In experiments on unstrained Ni3Sn (Pm-3m), the volume is 13.03 Å³/atom (diffraction). Within MS-B86bl, Cu3Au-type Ni3Sn (uniaxial strain ε = +1.2% along [001]) is found to have an atomic volume of 12.6 Å³ per atom. Within revM11, CeOI2 (#160) is found to have a computed minimum direct band gap of 5.585 eV.